Calculated properties

With HSE06, we obtain for AgCo2MnN [P4/mmm, no. 123] a lowest optical phonon at the zone centre (negative if imaginary) of 148.3 cm⁻¹.

Calculations on As2SnSe5 [P1] with PET-OMAD-S+D3(BJ) (machine-learned potential) yield a volume of 26 Å³/atom.

Calculations on alpha-SnSe (-0.8% uniaxial strain along [100]) with HSE06 yield a computed band gap of 1.1 eV. Measurements on unstrained SnSe (orthorhombic (GeS-type, Pnma)) find a band gap of 0.99 eV (single crystal, 20 K, x-polarised optical absorption).

Calculations on Sn3AgAu4 [Pmm2, no. 25] (+2% uniaxial strain along [001]) with r2SCAN yield a volume of 22 Å³/atom.

Calculations on PbSnIn8 [C2/m, no. 12] (-2.4% biaxial strain in the (010) plane) with r2SCAN yield a longest distance from Sn to its first shell of neighbours of 3.709 Å.

Calculations on V2BiScO8 [I-4m2, no. 119] with PET-OMAD-S (machine-learned potential) yield a transverse speed of sound in a polycrystal of 2.873 km/s and an elastic Debye temperature of 410.0 K.

With optB88-vdW, we obtain for ZrAu2Cs2S3Se [P1, no. 1] (remark: doubtful) a hole mass (harmonic mean over directions) of 0.772 m_e.

With HSE06, we obtain for PdAl2 [Fm-3m] (+6.75% shear strain between [110] and [001]) a lowest optical phonon at the zone centre (negative if imaginary) of 223.9 cm⁻¹.

With PBEsol, we obtain for InNb4C2Te [P-6m2, no. 187] a lowest optical phonon at the zone centre (negative if imaginary) of 68.63 cm⁻¹, a resistivity from phonons at 300 K (in the basal plane) of 29.15 μΩ cm, a resistivity from phonons at 300 K (along c) of 134.9 μΩ cm, an electron-phonon coupling constant λ of 0.542 and an electrons' mean free path at 300 K of 3.871 nm.

Calculations on Nb2TiBaO8 [P-3m1, no. 164] with PBEsol yield an elastic constant C33 of 97.50 GPa, an elastic constant C44 of 21.29 GPa, a Poisson's ratio (Hill average) of 0.331, a longitudinal speed of sound in a polycrystal of 5.074 km/s, a transverse speed of sound in a polycrystal of 2.550 km/s and an elastic Debye temperature of 333.0 K.

With vdW-DF2, we obtain for CsH2N [Cm, no. 8] (+1% biaxial strain in the (100) plane) a volume of 20 Å³/atom.

With LDA, we obtain for PtRu [Pm-3m, no. 221] a density of states within about 0.2 eV of the Fermi level of 1.483 states/eV per atom and a mean Fermi velocity of 3.861 10⁵ m/s.

With HSE06+D3(BJ), we obtain for LiH2N [P-42_1m, no. 113] a computed band gap of 5.3 eV.

With r2SCAN+D3(BJ), we obtain for Zr2STe2Se [Cm, no. 8] a volume of 28 Å³/atom.

With PET-OMat-S (machine-learned potential), we obtain for SnMgAsP [I2_12_12_1, no. 24] a shear modulus (Hill average) of 25.45 GPa, a Young's modulus (Hill average) of 65.04 GPa, a Poisson's ratio (Hill average) of 0.278, a longitudinal speed of sound in a polycrystal of 4.650 km/s, a transverse speed of sound in a polycrystal of 2.580 km/s and an elastic Debye temperature of 285.1 K.

With r2SCAN-L, we obtain for PtMg [P4/mmm, no. 123] a volume of 16 Å³/atom.

With DD-r2SCANH, we obtain for CaSrO2 [P4/mmm, no. 123] a computed band gap of 6.3 eV.

Calculations on SnMg4GeO8 [P3m1, no. 156] with HSE06 yield a computed band gap of 4.5 eV.

With PBEsol, we obtain for Na3TeF [Pm-3m, no. 221] (at 2 GPa) (remark: without LO-TO splitting) a highest zone-center phonon of 280 cm-1.

Calculations on A15 W3Si with AM05 yield a density of states within about 0.4 eV of the Fermi level of 0.410 states/eV per atom.

Calculations on ZnLa4Mg [P4/mmm, no. 123] with r2SCAN yield a density of states within about 0.2 eV of the Fermi level of 1.267 states/eV per atom, a Drude plasma energy (mean over directions) of 3.816 eV, a Drude plasma energy (in the basal plane) of 4.311 eV, a Drude plasma energy (along c) of 2.550 eV, a resistivity times mean free path, ρλ (mean over directions) of 12.75 10⁻¹⁶ Ω m² and a resistivity times mean free path, ρλ (in the basal plane) of 10.47 10⁻¹⁶ Ω m².

With r2SCAN+D3(BJ), we obtain for alpha-V2O5 (+1.5% biaxial strain in the (100) plane) a static dielectric constant of 17. In experiments on unstrained V2O5 (Pmmn), the static permittivity is 13.84.

Calculations on Ag2GeTe2O [Cmc2_1, no. 36] with PBEsol yield a formation energy of -0.4 eV/atom.

With LDA, we obtain for PdSeO3 [P2_1/m, no. 11] (-1.6% biaxial strain in the (001) plane) a computed smallest direct gap of 1.182 eV.

Calculations on NbTaSi3As [Cm, no. 8] with r2SCAN yield a density of states within about 0.2 eV of the Fermi level of 0.524 states/eV per atom.

Calculations on Ag2LiMg4 [R-3m, no. 166] with HSE06 yield a density of states within about 0.2 eV of the Fermi level of 0.329 states/eV per atom.

Calculations on MoO2I2 [C2/c, no. 15] (at 4 GPa) with OFR2 yield a density of states within about 0.2 eV of the Fermi level of 0.136 states/eV per atom.

With HISS, we obtain for TaSi2 [Fddd, no. 70] a density of states within about 0.2 eV of the Fermi level of 0.165 states/eV per atom.

With SCAN+rVV10, we obtain for AgZrMg4 [P4/mmm, no. 123] a formation energy of -0.1 eV/atom.

With SevenNet-l3i5 (machine-learned potential), we obtain for scheelite-type WCaO4 (-3% uniaxial strain along [001]) an energy relative to the unstrained cell of 3.677 meV/atom and a uniaxial stress, positive in tension of -2.962 GPa.

With SCAN, we obtain for IrLa [R-3m, no. 166] (remark: doubtful) a mean Fermi velocity of 2.585 10⁵ m/s.

With PBEsol+D3, we obtain for Sb2S2Te [R-3m, no. 166] (-1.5% biaxial strain in the (0001) plane) a computed smallest direct gap of 0.459 eV.